DFT results

* CsTi3Bi3 [C2/m, No. 12], NSP calculation: r²SCAN+rVV10 density 7.74 g/cc, cohesive energy Ec 3.69 eV/atom, N(EF) 0.938 per eV per atom
* SrCu9Si4 [I4/mcm, No. 140], (110) slab: DFT-r2SCAN γ_surf 1.6 J m-2
* ordered Hg0.25Cd0.25Zn0.5Te [I-4, No. 82]: r²SCAN+rVV10 formation energy from the elements -0.4 eV/atom
* CaPbAlTaO6 [R3, No. 146], N-on-O substitution: r²SCAN, against HSE06's band edges acceptor transition level relative to the valence band maximum 1.12 eV, depth of the deepest N level 1.12 eV
* B2 RuGa [Pm-3m]: r²SCAN+rVV10 density 10.61 g/cc, cohesive energy Ec 5.20 eV/atom, N(EF) 0.864 per eV per atom
* K2Th3As3S2 [I4/mmm, No. 139]: r²SCAN+rVV10 calculated bandgap 0.0 eV
* MgAl4As4Te [Cmc21]: r²SCAN+rVV10 cell volume per atom 24 Å^3/atom
* MgZnBeTe3 [P1, No. 1]: HSEsol magnetic moment 0.0 μ_B/atom
* Si2BP [I-42d, No. 122]: r²SCAN+rVV10 formation energy from the elements -0.2 eV/atom
* lithium bismuthate (LiBiO3) [R-3, No. 148]: DFT-r2SCAN formation energy from the elements -1.3 eV/atom
* Zr9W3CuC11 [Amm2, No. 38], NSP calculation: DFT-r2SCAN cell volume per atom 13 Å^3/atom
* Zr2Si3As [Cmcm, No. 63]: DFT-r2SCAN magnetic moment 0.0 μ_B/atom
* CaFeSb2 [P4/nmm, No. 129]: DFT-r2SCAN cell volume per atom 25 Å^3/atom
* KBiTeO6 [P312, No. 149]: DFT-r2SCAN magnetic moment 0.0 μ_B/atom
* BaMg2CdGa2Ge2O10F2 [C2, No. 5], carriers: electrons: HSE06 with spin-orbit coupling where it matters, over all directions electron effective mass 0.41 m_0
* Cs2NaRhCl4 [P4/mmm]: HSEsol magnetic moment 0.0 μ_B/atom
* CaGdSc4O8 [Pmn21, No. 31]: DFT-r2SCAN bulk elastic modulus 164 GPa
* TiV2Tc2Co [P-3m1, No. 164]: DFT-r2SCAN magnetic moment 0.2 μ_B/atom
* SrCaN [R-3m, No. 166]: vdW-DF-cx energy barrier for interlayer sliding 0.69 meV Å⁻², interlayer sliding barrier (at the harder gap if there are two) 1.09 meV Å⁻²
* ZrIrPt2 [P4/mmm, No. 123], (221) slab: DFT-r2SCAN γ_surf 2.5 J m-2
* Li3Mg22TiGe13 [R3, No. 146]: DFT-r2SCAN modulus of rigidity 41 GPa, E-modulus 97 GPa
* YMg2 [Fd-3m]: DFT-r2SCAN formation energy from the elements -0.1 eV/atom; vs lab value: YMg2 (P63/mmc): formation enthalpy = -42.61 kJ/mol (calorimetry)
* Li2MnFeO4 [Imma, No. 74]: r²SCAN+U modulus of rigidity 77 GPa, E-modulus 193 GPa
* LiBaMgGaSiN4 [I41/a]: r²SCAN+U, at the ground state's structure Ce(III) 5d level depth below EC (est.) 0.80 eV
* Hf9Hg5C8 [P-3m1, No. 164]: DFT-r2SCAN magnetic moment 0.0 μ_B/atom
* Mg2CdSb2 [Ibca, No. 73]: DFT-r2SCAN cell volume per atom 30 Å^3/atom
* RbGa3O5 [P212121, No. 19], (011) slab: DFT-r2SCAN γ_surf 0.8 J m-2
* NiZnSb [Pnma, No. 62]: DFT-r2SCAN density 8.00 g/cc, energy relative to competing phases 112 meV/atom, cohesive energy Ec 3.02 eV/atom, N(EF) 0.40 per eV per atom
* Cu10Ge3 [C2/m, No. 12], (11-4) slab: the study of adsorption in HSE06 (starting from r²SCAN's structures) H adsorption energy (HSE06) -0.35 eV, S adsorption energy (HSE06) -0.86 eV, E_ads(H) − E_ads(S) (HSE06) 0.50 eV
* ScGeTe3 [P21/m, No. 11]: DFT-HSE06 calculated bandgap 0.0 eV
* Bi3Ni2CoO8 [Pmc21, No. 26], (010) slab: DFT-r2SCAN γ_surf 0.6 J m-2
* CuZr2N3 [P63/mmc, No. 194], (21-30) slab: DFT-r2SCAN γ_surf 1.6 J m-2